Computed values

tetragonal Pb₂Lu₂O₅ (No. 123) | SOGGA | average volume per atom: 15.9 Å3/atom
K2TaAlO6 (Fm-3m), -3% uniaxial strain along [001] | r²SCAN+SOC | average volume per atom: 11.7 Å3/atom
monoclinic PdSnS₄ (No. 10) | rev-vdW-DF2 | average volume per atom: 20.2 Å3/atom
Zr3NiGa2Al3 (P-62m) | r2SCAN | average volume per atom: 16.9 Å3/atom
Mg2InSbO6 (R3) | HSE06 | average volume per atom: 11.2 Å3/atom
rhombohedral CaGa₂AsPO₇ (No. 146) | HSE06 | average volume per atom: 15.1 Å3/atom
orthorhombic Cu₇PtAu (No. 44), (100) in-plane biaxial strain of +2.4% | PBEsol | average volume per atom: 12.8 Å3/atom
trigonal In₂AlN₂As (No. 156), (0001) in-plane biaxial strain of -2% | PBEsol | average volume per atom: 16.9 Å3/atom
orthorhombic IrAsO₂F₆ (No. 65) | rev-vdW-DF2 | average volume per atom: 13.5 Å3/atom
orthorhombic ScCu₃O₆ (No. 65), -0.5% [010] uniaxial strain | SevenNet-0 (machine-learned potential) | average volume per atom: 10.4 Å3/atom
tetragonal Rh₄CuAl₅ (No. 123) | r2SCAN | average volume per atom: 13.2 Å3/atom
orthorhombic Ta₂Ir₅Co (No. 38) | PBEsol | average volume per atom: 14.2 Å3/atom
orthorhombic NbCu₂CoAl₂ (No. 51), +1% [010] uniaxial strain | r²SCAN+rVV10 | average volume per atom: 13.0 Å3/atom
HfVZr3S10 (P3m1) | rev-vdW-DF2 | average volume per atom: 21.2 Å3/atom
monoclinic Pb₂HgTe₂Cl₂ (No. 12) | SevenNet-l3i5 (machine-learned potential) (remark: doubtful: it relaxed to a cell whose proportions differ from the given one's by over 8%) | average volume per atom: 37.7 Å3/atom
cubic HfRuRhIn (No. 215), (111) in-plane biaxial strain of +3% | r2SCAN | average volume per atom: 17.2 Å3/atom
tetragonal CoPt₂Ni₉ (No. 123), +0.8% [100] uniaxial strain | PBEsol | average volume per atom: 11.3 Å3/atom
monoclinic Cu₃SbSe₄ (No. 7) | PBEsol | average volume per atom: 22.2 Å3/atom; vs measured: Cu3SbSe4 (I-42m): volume = 22.59 Å³/atom (diffraction)
trigonal ordered Hf₀.₇₅Zr₀.₂₅S₀.₅Se₁.₅ (No. 156) | r²SCAN+D3(BJ) | average volume per atom: 24.5 Å3/atom
tetragonal Ir₃Si (No. 140) | MS1 | average volume per atom: 13.4 Å3/atom
monoclinic K₂CaSnO₄ (No. 10) | r2SCAN | average volume per atom: 15.0 Å3/atom
monoclinic Bi₂YS₄Cl (No. 12), external pressure of 1.5 GPa | r2SCAN | average volume per atom: 23.9 Å3/atom
orthorhombic Hg₂Pt₂Ga (No. 71) | r2SCAN | average volume per atom: 18.9 Å3/atom
rhombohedral NiH₃ (No. 167) | vdW-DF2 | average volume per atom: 8.0 Å3/atom
tetragonal Ba₂SbVN₄ (No. 99) | r2SCAN | average volume per atom: 17.0 Å3/atom
orthorhombic RbSbH₆ (No. 47), external pressure of 2.5 GPa | optB88-vdW | average volume per atom: 14.4 Å3/atom
hexagonal Lu₃O (No. 193), (101̄0) in-plane biaxial strain of +1.6% | r2SCAN | average volume per atom: 21.9 Å3/atom
YTiZrIr2 (I-4m2) | PBEsol | average volume per atom: 20.2 Å3/atom
monoclinic Ru₃Ni₃Ge₂Si₂ (No. 8) | SevenNet-l3i5 (machine-learned potential) | average volume per atom: 14.3 Å3/atom
orthorhombic Co₂Ni₂Cu₃ (No. 44), -1% [001] uniaxial strain | EAM (force field) | average volume per atom: 11.3 Å3/atom
tetragonal Ru₂RhNiAl₄ (No. 99) | PBEsol | average volume per atom: 12.8 Å3/atom
trigonal RbCrTe₂O₈ (No. 147) | vdW-DF2 (remark: doubtful: it relaxed to a cell whose proportions differ from the given one's by over 8%) | average volume per atom: 17.6 Å3/atom